CaPbCu₂As₂F₂ (space group Imma) by MS-PBEl -> density of states N(E) averaged over approximately EF ± 0.4 eV 0.369 states/eV per atom
Zn₄Cu₃Ag (space group R-3m) by SevenNet-0 (machine-learned potential) -> VRH shear modulus G 16.30 GPa, modulus of elasticity (Hill average) 46.38 GPa, highest phonon frequency at q = 0 for the cell used in the calculation 206.1 cm⁻¹, energy of mixing ΔE_mix (reference states: ZnAg and ZnCu, both in space group Fd-3m) 13.66 meV atom⁻¹, Poisson's ratio (Hill) 0.423, longitudinal acoustic velocity (polycrystalline average) 3.836 km s⁻¹
LaPt3Al2 (space group Cmcm), (110) surface, 6.3 Å film by PBEsol -> surface energy σ 1.6 J/m^2
NbVMo₃ (space group Cmcm) by BEEF-vdW -> density of states N(E) averaged over approximately EF ± 0.2 eV 0.570 states/eV per atom
TiNb₂Mn₃ (space group P4/mmm) by PBEsol -> a 3.000 Å, cell length c 8.978 Å, ρ 8.190 g/cm³, average distance from each atom to its closest neighbor 2.591 Å, average distance from Nb to its 8 nearest neighbors 2.601 Å
Ba₅Bi₂OSe (space group P4/mmm), Br_Se center, substitution level 1/4 by r2SCAN -> a 5.213 Å, cell length c 12.67 Å, ⟨dNN⟩ (dopant site, 2-fold coordination) 3.304 Å, change in average atomic volume 0.341 %
ilmenite-type magnesium metagermanate (space group R-3), Mn_Mg center, substitution level 1/8 by r2SCAN0 -> computed widest band gap in the vicinity of the Fermi level 5.186 eV, computed HOMO-LUMO gap 5.186 eV, net magnetic moment of the simulation cell (spin only) 5 μ_B, largest single-site spin moment (m_max) 4.591 μ_B [observed: undoped MgGeO3 (Pbca): optical gap 5.68 eV (polycrystal, 295 K, diffuse reflectance)]
orthorhombic gersdorffite (nickel sulfarsenide), (010) surface plane, 16.8 Å thick film by LDA -> work function 4.9 eV
LaCoIrGe₂ (space group I-4m2), (100) surface plane, 8.2 Å thick film by PBEsol -> work function 4.1 eV
Fe₃Ni (space group R-3m), (0001) surface plane, 4.0 Å thick film by r2SCAN -> net magnetization 2.4 Bohr magnetons per atom
LaSeF (space group P63/mmc), (11-20) surface, 8.4 Å film by LDA -> computed band-gap energy 2.0 eV [observed: bulk LaSeF (P63/mmc): band gap 2.81 eV (powder, diffuse reflectance)]
Sr₅Cu₂O₈ (space group I4/mmm), V_O× center, supercell size: 45 atoms by r2SCAN (remark: doubtful: the moment doesn't fit the electron count, so bands are partly filled on this k-mesh) -> computed widest band gap in the vicinity of the Fermi level 0.520 eV, computed HOMO-LUMO gap 0.000 eV
SnSi₁₁ (space group Pm) by r2SCAN -> a 6.788 Å, b 3.913 Å, cell length c 9.583 Å
LiOsF₆ (space group R-3) by HSE06 -> largest single-site spin moment (m_max) 1.725 μ_B
Ni₂CuAl₅ (space group R3m), (11-20) surface plane, 6.9 Å thick film by r2SCAN -> work function 4.3 eV
YRhGe (space group Pnma), (110) surface plane, 9.1 Å thick film by PBEsol -> work function 3.7 eV
Mo₂RuTe₄ (space group P-1), (001) surface plane, 14.1 Å thick film by r2SCAN -> computed band-gap energy 0.2 eV
RaNaAgSiS₄ (space group C2) by HSE06 -> optical transition energy (median) 7.408 eV
MgGa2 (space group P63/mmc), (0001) surface, 13.6 Å film by r2SCAN (remark: doubtful) -> density of states N(E) averaged over approximately EF ± 0.2 eV 0.368 states/eV per atom
NiGe₄ (space group P4/nbm), (001) surface plane, 10.4 Å thick film by LDA (remark: doubtful: it includes the strain energy of another functional's geometry) -> surface energy σ 0.7 J/m^2
Ba₁₂Al₂Zn (space group I4/m) by optB88-vdW (remark: doubtful: it includes the strain energy of another functional's geometry) -> energy of mixing ΔE_mix (reference states: Ba₄Al and Ba₄Zn, both in space group I4/m) -11.78 meV atom⁻¹
MgZnO₂ (space group C222), In_Zn center (site 2 of 2), substitution level 1/12 by r2SCAN -> computed widest band gap in the vicinity of the Fermi level 2.244 eV, computed HOMO-LUMO gap 0.000 eV [observed: Mg0.5Zn0.5O (alloy): band gap 4.5 eV (film)]
SnZnSeTe (space group Cm), neutral Se vacancy, 36-atom cell by r2SCAN+rVV10 -> average outward relaxation of the first-neighbor shell around the defect 0.438 Å, maximum change in position of a host atom 1.519 Å
Ru₂CoAl₂ (space group I4/mmm), (001) surface plane, 7.0 Å thick film by HISS -> net magnetization 0.6 Bohr magnetons per atom
In7GaTe4Se4 (space group Pm), S substituting for Te (site 1 of 4), 1 in 8 by r2SCAN+D4 (remark: doubtful: it includes the strain energy of another functional's geometry) -> substitution energy -0.7 eV
In2SeS (space group Pmn21), (110) surface, 11.4 Å film by PBEsol+D3(BJ) -> ionization energy 5.6 eV
Rb₂TcF₆ (space group P-3m1) by r2SCAN (remark: doubtful: the average over energy may be far from the value at the Fermi level itself, and can even change the other way) -> density of states N(E) averaged over approximately EF ± 0.4 eV 0.929 states/eV per atom
HfZrSn (space group Pnma), (001) surface, 13.6 Å film by r2SCAN -> density of states N(E) averaged over approximately EF ± 0.2 eV 0.878 states/eV per atom
Cu3SbSe4 (space group P-43m), Sn substituting for Sb, 1 in 4 by PBEsol -> density of states N(E) averaged over approximately EF ± 0.4 eV 0.451 states/eV per atom
EuIrSn₂ (space group Cmcm) by PBEsol+SOC -> net magnetization 1.7 Bohr magnetons per atom
Hf₂WGa₂ (space group P4/mbm), (100) surface plane, 13.8 Å thick film by r2SCAN -> surface energy σ 2.6 J/m^2
hcp gold (space group P6₃/mmc), (11-20) surface plane, 8.5 Å thick film by BLYP (remark: doubtful: it includes the strain energy of another functional's geometry) -> surface energy σ 0.3 J/m^2 [observed: Au (fcc, Fm-3m): mean surface energy 1.4 J/m² (solid surface tension)]